crystal, space group, case, method, remark, result, experiment
SnTi3S8, C2/m, -, rVV10, without LO-TO splitting, top optical phonon 362 cm-1, -
Cu2ZnPbSe4, I-4, -, DFT (PBEsol), without LO-TO splitting, top optical phonon 207 cm-1, -
GaN, R3m, at 2.5 GPa, hybrid DFT (HSE06), -, volume 11 Å³/atom, GaN (P63mc) at ambient pressure: volume = 11.52 Å³/atom (diffraction)
Ba₃SrAg₄S₆, #8, -, DFT (PBEsol), -, bulk modulus 55 GPa, -
InGa₄P₃Sb₂, #160, -, SevenNet-l3i5 (machine-learned potential), -, elastic constant C44 25.38 GPa; Poisson's ratio (Hill average) 0.282; Vickers hardness (empirical estimate) 4.266 GPa; longitudinal speed of sound in a polycrystal 4.387 km/s; transverse speed of sound in a polycrystal 2.419 km/s; elastic Debye temperature 274.1 K, -
PbZn3TeSe3, Pm, -, AM05, -, computed band gap 1.0 eV, -
BaTiF6, R-3m, "+2.4% uniaxial strain along [11-20], other dimensions held", DFT (r2SCAN), -, mean distance to the nearest neighbour 1.986 Å; shortest distance from Ti to its first shell of neighbours 1.873 Å; longest distance from Ti to its first shell of neighbours 1.875 Å, -
MnPtO₃, #148, -, SCAN, doubtful: it includes the strain energy of another functional's geometry, energy of formation -1.3 eV/atom, -
In4As2NP, Cm, +3% uniaxial strain along [001], BEEF-vdW, -, "energy relative to the unstrained cell 4.705 meV/atom; uniaxial stress, positive in tension 2.044 GPa", -
Cu₂CdGeS₂Te₂, #42, -, SCAN+rVV10, -, energy of formation -0.3 eV/atom, -
Hf₂SnS₃Se₃, #156, -, optB88-vdW, doubtful: it includes the strain energy of another functional's geometry, energy of formation -1.2 eV/atom, -
ZrTiAu, I4mm, -, DFT (PBEsol), -, density of states within about 0.2 eV of the Fermi level 0.611 states/eV per atom; mean Fermi velocity 3.286 10⁵ m/s; shear modulus (Hill average) 51.73 GPa; Young's modulus (Hill average) 138.0 GPa; elastic constant C11 200.4 GPa; elastic constant C12 92.19 GPa, -
Bi₃AsSe₃Te₃, #160, keeping the Bi₃SbSe₃Te₃ lattice, PET-MAD-S 1.6+D3(BJ) (machine-learned potential), without LO-TO splitting, top optical phonon 193 cm-1, -
BaCu2O2, I41/amd, -, HSE06+D3(BJ), -, computed band gap 2.6 eV, -
IrNiGe₂, #26, -, r²SCAN+rVV10, -, density of states within about 0.2 eV of the Fermi level 0.290 states/eV per atom, -
AlNbO₄, #119, -1% equibiaxial strain in (001), M08-HX, -, computed smallest direct gap 6.307 eV, -
Ba₂Sb, #225, -, DFT (r2SCAN), -, bulk modulus 26 GPa, -
Ga₃AlAsSb₃, #156, -1% uniaxial strain parallel to [112̄0], DFT (r2SCAN), -, mean transverse strain 0.221 %, -
In₂Al₂AsP₃, #156, -, CAM-B3LYP, -, computed band gap 4.2 eV, -
TeO₂, #43, -, DFT (r2SCAN), -, lowest optical phonon at the zone centre (negative if imaginary) 141.7 cm⁻¹; mean electronic relative permittivity 4.397; long-wavelength refractive index (mean over directions) 2.097, "TeO2 (P41212): refractive index = 2.26 (at 633 nm); TeO2 (alpha, tetragonal paratellurite, P41212): electronic permittivity = 5.38 (single crystal, along c, 300 K, FT-IR reflectance)"
GeP, #166, -, HSE06+D3(BJ), -, density of states within about 0.2 eV of the Fermi level 0.022 states/eV per atom, -
HfNiP, #187, -2.4% equibiaxial strain in (0001), r²SCAN+SOC, -, "density of states within about 0.2 eV of the Fermi level 0.482 states/eV per atom; mean Fermi velocity 4.737 10⁵ m/s; energy relative to the unstrained cell 23.34 meV/atom; mean in-plane stress, positive in tension -11.51 GPa", -
Ca₂La₄CoNi₃, #8, -, DFT (PBEsol), -, energy of formation -0.2 eV/atom, -
Cu₂CdSiS₂Te₂, #5, +2% uniaxial strain parallel to [001], PET-OMat-S (machine-learned potential), -, "energy relative to the unstrained cell 1.299 meV/atom; uniaxial stress, positive in tension 0.896 GPa", -
Zr₂Nb, #139, -, HSE03+SOC, -, density of states within about 0.2 eV of the Fermi level 1.488 states/eV per atom; mean Fermi velocity 3.462 10⁵ m/s, -
TeBiBr, #156, -, r²SCAN+D3(BJ), -, lowest optical phonon at the zone centre (negative if imaginary) 71.05 cm⁻¹; mean lattice thermal conductivity at 300 K 2.273 W/(m K); lattice thermal conductivity across the c axis at 300 K 3.034 W/(m K); lattice thermal conductivity along the c axis at 300 K 0.751 W/(m K); mean lattice thermal conductivity at 300 K with a single isotope of each element 2.287 W/(m K), "thermal conductivity = 1.3 W/(m K) (295 K, less the electrons' part, experimental lattice part)"
ZnIn₂SnN₄, #82, +6.75% shear deformation between [100] and [001], DFT (PBEsol), -, energy relative to the unstrained cell 18.02 meV/atom; shear stress 5.960 GPa, -
Ca₅B₃O₉F, #8, under an applied pressure of 2 GPa, CHGNet 0.3.0 (machine-learned potential), -, volume 13 Å³/atom, Ca5B3O9F (Cm) at ambient pressure: volume = 12.59 Å³/atom (diffraction)
chalcopyrite MgSnP₂, -, +1.2% uniaxial strain parallel to [110], DD-RSH-CAM, -, computed smallest direct gap 2.079 eV, -
Sc₂InAlN₄, #8, -, PBEsol on HSE06 bands with spin–orbit coupling, -, electron mobility at 300 K (mean over directions) 199.6 cm²/(V s); hole mobility at 300 K (mean over directions) 94.38 cm²/(V s), -
Hf₂Ti₂C, #164, keeping the Hf₂Ti₂O lattice, PBEsol+DMFT, -, largest lasting moment of a d shell in the paramagnet 0.156 μB; largest instantaneous moment of a d shell 1.683 μB; mass enhancement of the quasiparticles 1.165, -
Gd₂ScInO, #123, -, DFT (PBEsol), not the ground state, net moment 2.8 μB/atom, -